Simulation summary

compound, symmetry, system, theory, remark, calculated smallest direct gap [eV], lab value
orthorhombic SrCa2SSe2, "Immm, #71", -3.6% biaxial strain in the (001) plane, DD-RSH-CAM+SOC, -, 3.921, -
tetragonal CdSb2, "I4122, #98", +0.75% biaxial strain in the (110) plane, r2SCAN meta-GGA, doubtful: the gap is so narrow that the bands may be crossed or inverted, 0.500, -
monoclinic LiVF6, "C2/m, #12", -, HSE06 hybrid DFT, -, 4.897, -
tetragonal Rb3CdH5, "I4/mcm, #140", "+2.4% biaxial strain in the (001) plane, other dimensions held", r2SCAN meta-GGA, -, 3.671, -
orthorhombic MgZn3O4, "Cmmm, #65", -1.6% uniaxial strain along [100], PBE0, -, 3.908, "Mg0.25Zn0.75O (alloy, wurtzite, P63mc): band gap 3.8 eV (film, 300 K, optical absorption)"
YSH, P-6m2, -, TASK, -, 3.157, -
orthorhombic InGa5P6, "Pmm2, #25", -, TASK, -, 2.379, -
LiAlS2, R-3m, on the lattice of LiRhS2, HSE06 hybrid DFT, -, 3.970, -
triclinic RbCdSbBr3Cl3, "P1, #1", -, HSE06 hybrid DFT, -, 3.970, -
monoclinic GaSCl, "P21/m, #11", -, HSE06+D3, -, 4.324, -
scheelite-type BaWO4, -, at 4.5 GPa, HSE03+SOC, -, 6.085, -
monoclinic Nb2O5, "C2/m, #12", +0.8% uniaxial strain along [100], HSE06 hybrid DFT, -, 4.150, "unstrained Nb2O5 (orthorhombic, Pbam): band gap 3.5 eV"
tetragonal GaB2N2P, "I-4m2, #119", "-1.5% biaxial strain in the (110) plane, other dimensions held", DD-r²SCANH, -, 1.993, -
LaCuOTe, P4/nmm, -, HSE06 hybrid DFT, -, 2.310, "band gap 2.4 eV (powder, optical measurement)"
trigonal Cd2HgSeTe2, "P3m1, #156", -, HSE06 hybrid DFT, -, 0.682, -
tetragonal LiLa2CuO2Se2, "P-4m2, #115", on the lattice of LiLa2CuO2S2, AM05, -, 1.884, -